Simulation summary

Ru$_2$ZrHf(110) surface [Fm$\bar{3}$m, #225] / DFT-r2SCAN / surface energy per unit area 2.39 J m-2
Sc$_3$Lu$_2$O$_7$(20$\bar{3}$) surface [Cm, #8] / DFT-r2SCAN / surface energy per unit area 1.32 J m-2
Zr24AsO47 [P1], (001) surface / DFT-PBEsol / surface energy per unit area 1.12 J m-2
ScZr3N4 [Pm-3m], (100) surface / DFT-r2SCAN / surface energy per unit area 1.54 J m-2
Pt [Fm-3m], (211) surface / DFT-r2SCAN / surface energy per unit area 1.87 J m-2 [measured: Pt (Fm-3m): mean surface energy = 2.49 J/m² (by extrapolating the liquid's surface tension to 0 K)]
AlNiSc(101) surface [Imma, #74], another termination, nonmagnetic calculation / DFT-r2SCAN / surface energy per unit area 1.77 J m-2
Zr5Al13Ge2 [Immm], (001) surface / DFT-r2SCAN / surface energy per unit area 1.71 J m-2
Be$_3$Cd$_2$Se$_4$S(10$\bar{1}$) surface [P2$_1$, #4] / r2SCAN+rVV10 / surface energy per unit area 0.53 J m-2